Computed values

CaMg₅Se₆ [C2/m], under 2 GPa pressure by r2SCAN -> volume 21 Å³ per atom
Ga₂BP₃ [Cmc2₁], under uniaxial strain of -0.75% in the [010] direction by HSE06 -> calculated smallest direct gap 2.319 eV
SbFeO₃ [Pm] by AM05 (remark: not the ground state) -> largest spin moment on one atom 3.903 μB
BeScAlSe₄ [I-4] by PET-OMAD-S (machine-learned potential) -> formation energy -1.0 eV per atom
TaGeSb [P4/nmm] by HSE06 -> volume 19 Å³ per atom
Fe3GaSi2 [P6/mmm] by MACE-MPA-0 (machine-learned potential) -> formation energy -0.3 eV per atom
NbW₂Mo₅ [I4/mmm] by PBEsol -> formation energy -0.1 eV per atom
KInCl₄ [I-4] by HSE06 (remark: doubtful: it relaxed to a cell whose proportions differ from the given one's by over 8%) -> volume 38 Å³ per atom
NaRhSe₂ [R-3m] by MACE-MPA-0 (machine-learned potential) -> elastic constant C44 15.84 GPa, Poisson's ratio (Hill average) 0.288, longitudinal speed of sound in a polycrystal 3.546 km/s, transverse speed of sound in a polycrystal 1.936 km/s, elastic Debye temperature 232.5 K
orthorhombic MgGeN₂ [Pna2₁] by optB88-vdW (remark: doubtful: it includes the strain energy of another functional's geometry) -> formation energy -0.7 eV per atom
BaCaCd₂Ag₂ [P-3m1] by WC (remark: doubtful: it includes the strain energy of another functional's geometry) -> formation energy -0.3 eV per atom
Mn₅W [C2/m] by PBEsol -> net magnetic moment 0.8 μB per atom
tetragonal YNbO₄ [I4₁/a], under uniaxial strain of -0.75% in the [001] direction by r2SCAN+D3(BJ) -> static dielectric constant 19
Ba3P2O8 [R-3m] by r2SCAN -> lowest optical phonon at the zone centre (negative if imaginary) 66.84 cm⁻¹, mean lattice thermal conductivity at 300 K 2.005 W/(m K), lattice thermal conductivity across the c axis at 300 K 1.816 W/(m K), lattice thermal conductivity along the c axis at 300 K 2.384 W/(m K), mean lattice thermal conductivity at 300 K with a single isotope of each element 2.011 W/(m K)
Zr2Sn [I4/mcm] by r2SCAN -> resistivity times mean free path, ρλ (along c) 14.66 10⁻¹⁶ Ω m²
CaScTiPt2 [I-4m2] by HSE06 (remark: without LO-TO splitting) -> highest zone-center phonon frequency 292 cm⁻¹
TiCo₅ [P-62m] by EAM (force field) -> elastic constant C44 55.42 GPa, Poisson's ratio (Hill average) 0.352, longitudinal speed of sound in a polycrystal 5.540 km/s, transverse speed of sound in a polycrystal 2.650 km/s, elastic Debye temperature 386.6 K
Cu3SbTe3S [R3m] by SevenNet-0 (machine-learned potential) -> volume 26 Å³ per atom
SrGa2O4 [P21/m] by SevenNet-0 (machine-learned potential) -> volume 13 Å³ per atom [experiment: SrGa2O4 (P21/c): volume = 14.42 Å³/atom (diffraction)]
Ba₂Ca₂InGa₃Al₄ [I4mm] by PBEsol -> formation energy -0.4 eV per atom
Sr2AlFeO6 [Fm-3m] by TPSS (remark: not the ground state; doubtful: the cell and its end members may not have kept one structure) -> energy of mixing from SrFeO3 and SrAlO3 in the Pm-3m structure -33.49 meV/atom
TiHf3S5Se3 [P3m1] by PBEsol+DMFT -> largest lasting moment of a d shell in the paramagnet 0.064 μB, largest instantaneous moment of a d shell 1.429 μB
Ta₂NbWRu₂ [Cmmm], under uniaxial strain of -3% in the [001] direction by PBEsol (remark: without LO-TO splitting) -> highest zone-center phonon frequency 244 cm⁻¹
MgZn₂O₃ [P3m1], under 5 GPa pressure by PET-OMAD-S+D3(BJ) (machine-learned potential) -> mean lattice thermal conductivity at 300 K 29.95 W/(m K), lattice thermal conductivity across the c axis at 300 K 33.22 W/(m K), lattice thermal conductivity along the c axis at 300 K 23.41 W/(m K), mean lattice thermal conductivity at 300 K with a single isotope of each element 32.15 W/(m K)